Calculations on Na3Li2AlSi2O8 (Cmce, #64) with HSE yield a calculated smallest valence-to-conduction band separation at the same k-point of 5.97 eV.
Calculations on WS4 (Cm, #8) with r2SCAN+rVV10 yield a calculated smallest valence-to-conduction band separation at the same k-point of 1.49 eV.
With r²SCAN, we obtain for fergusonite erbium orthoniobate (remark: 4f levels left out) a calculated smallest valence-to-conduction band separation at the same k-point of 4.31 eV.
With HSEsol, we obtain for KNa2Zn3Sb3 (P-62m, #189) a calculated smallest valence-to-conduction band separation at the same k-point of 1.04 eV, a density ρ of 4.20 g/cm3 and an energy relative to competing phases of 52 meV/atom.
Calculations on In4As2Se3 (P3m1, #156) with HSE yield a calculated smallest valence-to-conduction band separation at the same k-point of 0.39 eV.
With r2SCAN+rVV10, we obtain for V2MoO6F4 (P21, #4) a calculated smallest valence-to-conduction band separation at the same k-point of 2.03 eV.
With r²SCAN, we obtain for AlW3N6 (C2/m, #12) a calculated smallest valence-to-conduction band separation at the same k-point of 1.59 eV.
With HSE, we obtain for Nb2Ir2GaSb (I-42d, #122) a calculated smallest valence-to-conduction band separation at the same k-point of 0.97 eV.
Calculations on SrCd2P2 (P-3m1, #164) with HSEsol yield a calculated smallest valence-to-conduction band separation at the same k-point of 1.51 eV, a density ρ of 5.36 g/cm3 and an energy relative to competing phases of -92 meV/atom. As measured, SrCd2P2 (P-3m1) has a band gap of 1.29 eV (a direct gap, at 298 K, by photoluminescence, on a powder).
Calculations on AgIr(PO4)2 (P-1, #2) with HSE yield a calculated smallest valence-to-conduction band separation at the same k-point of 1.31 eV and a density ρ of 5.51 g/cm3.
Calculations on Li4BiSe2Br3 (R-3m, #166) with HSE yield a calculated smallest valence-to-conduction band separation at the same k-point of 2.55 eV.
With HSE, we obtain for LiInSe2 (P-3m1) a calculated smallest valence-to-conduction band separation at the same k-point of 2.38 eV. Experimentally, LiInSe2 (Pna21) has a band gap of 2.83 eV (300 K, UV-vis-NIR transmission).
With GGA-PBE, we obtain for Na4MnAsCl3 (P4/nmm, #129) a calculated smallest valence-to-conduction band separation at the same k-point of 0.51 eV.
With HSEsol, we obtain for KAu3S2 (R-3m, #166) a calculated smallest valence-to-conduction band separation at the same k-point of 3.71 eV, a density ρ of 6.47 g/cm3 and an energy relative to competing phases of -3 meV/atom.
Calculations on Cs2Os2Mo6O27 (P-3, #147) with r2SCAN+U yield a calculated smallest valence-to-conduction band separation at the same k-point of 2.40 eV.
With HSE, we obtain for monoclinic CuF2 (P21/c) a calculated smallest valence-to-conduction band separation at the same k-point of 4.88 eV.
With HSE, we obtain for ZnGe5As2 (P2, #3) a calculated smallest valence-to-conduction band separation at the same k-point of 0.66 eV.
With HSE, we obtain for Mg3CdS4 (Pmn21) a calculated smallest valence-to-conduction band separation at the same k-point of 3.87 eV.
Calculations on MgH(BH4) (I212121, #24) with HSE yield a calculated smallest valence-to-conduction band separation at the same k-point of 5.75 eV.
Calculations on Na2Ti(BO3)2 (R-3m, #166) with HSE yield a calculated smallest valence-to-conduction band separation at the same k-point of 3.70 eV.
With HSE, we obtain for Tl2PbTe2 (R-3m, #166) a calculated smallest valence-to-conduction band separation at the same k-point of 0.66 eV.
With HSE, we obtain for lutetium oxide fluoride (LuOF) (P4/nmm, #129) a calculated smallest valence-to-conduction band separation at the same k-point of 6.40 eV.
With r2SCAN+U, we obtain for chromium difluoride (CrF2) (Im-3m, #229) a calculated smallest valence-to-conduction band separation at the same k-point of 3.41 eV.
With HSE, we obtain for Cs2Tl2SI2 (I4/mmm, #139) a calculated smallest valence-to-conduction band separation at the same k-point of 1.03 eV.